Calculated properties

SrRuFeO₆ [No. 163] ((0001)-plane biaxial strain: -4.5%) was studied in DFT (PBEsol) (remark: doubtful), where its mean in-plane normal stress in the tension-positive convention equals -11.38 GPa.
Cr3CoAl4 [P4/mmm] was studied in DFT (r2SCAN), where its D_calc equals 5.041 g/cm³, its ⟨d_NN⟩ equals 2.566 Å, its cell parameter a equals 2.986 Å, its cell parameter along the c axis equals 11.93 Å and its average distance from the Co site to its 8 nearest neighbors equals 2.502 Å.
Within DFT (PBEsol), ScGa₂AlN₄ [No. 6] (under 6 GPa) is found to have a volume of 11.5 Å³ per atom.
Within SevenNet-0 (machine-learned potential), Yb3PbC [Pm-3m] (remark: without LO-TO splitting) is found to have a highest-frequency Γ mode without LO–TO splitting of 291 cm^-1.
HfTiVSe₆ [No. 8] was studied in r2SCAN+D3(BJ), where its minimum first-shell coordination distance d_min of Hf equals 2.612 Å and its longest Hf–X distance (X = first-shell neighbor) equals 2.661 Å.
CdI2-type hafnium(IV) telluride ((0001)-plane biaxial strain: -2.4%) was studied in DFT (r2SCAN), where its electronic density of states near the Fermi level (within about 0.2 eV) equals 0.234 states/eV per atom and its Fermi-surface average of v_F equals 4.758 10⁵ m/s.
Within DFT (r2SCAN), Nb₄Co₄SiGe₃ [No. 215] (remark: doubtful: it includes the strain energy of another functional's geometry) is found to have a formation energy from the elements of -0.53 eV per atom.
Within vdW-DF2, LaIr2Ga2 [P4/nmm] (remark: doubtful: it includes the strain energy of another functional's geometry) is found to have a formation energy from the elements of -0.64 eV per atom.
Within hybrid DFT (HSE06), Ca3In2O6 [I4/mmm] (at 12 GPa) is found to have a calculated minimum direct band gap of 3.647 eV and a median optical transition energy of 9.527 eV.
ScZrNO₂ [No. 24] (under 8 GPa) was studied in DD-r2SCANH, where its calculated band gap equals 3.74 eV.
Within SevenNet-0 (machine-learned potential), SmAuGe [No. 36] ((0001)-plane biaxial strain: -2%) is found to have an E_strain of 4.985 meV/atom and a mean in-plane normal stress in the tension-positive convention of -1.746 GPa.
Experiment gives unstrained MnAlGe (P4/nmm) a volume of 15.15 Å³/atom (diffraction). Within hybrid DFT (HSE06), Cu2Sb-type manganese aluminum germanide [No. 129] (under uniaxial strain of -0.5% in the [100] direction) (remark: doubtful) is found to have a volume of 16.5 Å³ per atom.
Mo₄SSe₆Te [No. 8] was studied in rev-vdW-DF2 (remark: doubtful), where its conduction-band effective mass equals 0.61 m_e.
Within DFT (r2SCAN), CaMnSb2 [P4/nmm] (+1.5% biaxial strain in the (001) plane) is found to have a highest spin magnetic moment among all atomic sites of 4.096 μ_B, an E_strain of 4.191 meV/atom and a mean in-plane normal stress in the tension-positive convention of 1.649 GPa.
Within hybrid DFT (HSE06), V₃Cr₃Sb₂ [No. 155] (under 5 GPa) is found to have a calculated band gap of 0.00 eV.
In₂GaAlN₄ [No. 44] was studied in TPSSh, where its calculated band gap equals 1.02 eV.
Measurements on unstrained Cu3PSe4 (Pmn21) find a volume of 20.39 Å³/atom (diffraction). Cu3PSe4 [Pmn21] (-1% biaxial strain in the (001) plane) was studied in DFT (PBEsol), where its volume equals 19.8 Å³ per atom.
Hf₂ZrCo [No. 36] (under uniaxial strain of -1.6% in the [100] direction) was studied in hybrid DFT (HSE06), where its volume equals 19.4 Å³ per atom.
MnRh₂Cd₄ [No. 123] was studied in MACE-MPA-0 (machine-learned potential), where its formation energy from the elements equals 0.01 eV per atom.
Within PET-OMat-S (machine-learned potential), Sc₂In₂GaN₅ [No. 166] is found to have a formation energy from the elements of -0.65 eV per atom.
ReMn₂Ga [No. 225] was studied in BEEF-vdW, where its formation energy from the elements equals -0.02 eV per atom.
Within PBEsol+DMFT, VTe2 [R3m] (at 0.5 GPa) is found to have a calculated band gap of 0.00 eV.
Within AM05, CaLa3Te4 [Cmmm] (remark: doubtful: it includes the strain energy of another functional's geometry) is found to have a formation energy from the elements of -1.57 eV per atom.
In the lab, NaTaO3 (perovskite, Pnma) at ambient pressure shows a band gap of 4.0 eV (powder, solid-state synthesis at 850 °C). sodium metatantalate [No. 62] (under 3 GPa) was studied in HISS, where its calculated band gap equals 4.68 eV.